alpha-Na₃PS₄; an optimally tuned hybrid; theoretical bandgap 4.44 eV [experiment: band gap = 4.05 eV (powder, UV-vis diffuse reflectance)]
V2TcOs (Fm-3m); DFT-r2SCAN; total magnetic moment per atom 0.15 Bohr magnetons per atom
ZnPd₃Hf₂ (P3̄m1), (0001) face; DFT-r2SCAN (remark: on (0001), S next to Hf and Zn, H to Hf and Pd); E_ads(dissociated H₂S, adjacent fragments, r2SCAN) -1.57 eV
Pd7B3 (P63mc), interstitial Se; DFT-r2SCAN (remark: with one B atom pushed out of its site); change in cell volume induced by one extra selenium atom 25.7 Å3
Cu₂MgLa₂ (P4/mbm), (110) face; DFT-r2SCAN; surface energy per unit area 0.99 J/m²
V₄Ag₃O₁₂ (P2/c); DFT-r2SCAN; theoretical bandgap 0.20 eV
Mg₂C (Fm3̄m), interstitial Cu; the study of a defect (r²SCAN, against HSE06's band edges); formation energy of the defect with the Fermi level at mid-gap, under growth conditions that favour it 2.75 eV; interstitial E_f at EF = Eg/2 (elemental chemical potential) 2.46 eV
HgRb₂Se₂ (Ibam); r²SCAN+rVV10; volume per atom 34.8 Å3/atom
PbBa₃Te₄ (Pmmm); r²SCAN+rVV10; total magnetic moment per atom 0.00 Bohr magnetons per atom
BeCdTe₂ (Pna2₁); r²SCAN+rVV10; volume per atom 27.9 Å3/atom
TmAgS2 (I41md); HSE06 with spin-orbit coupling where it matters, at 300 K (remark: without spin-orbit coupling); hole density-of-states effective mass (HSE06) 1.88 mₑ
ZrCuLiTe₃ (C2/m); DFT-r2SCAN; formation energy per atom -0.84 eV atom⁻¹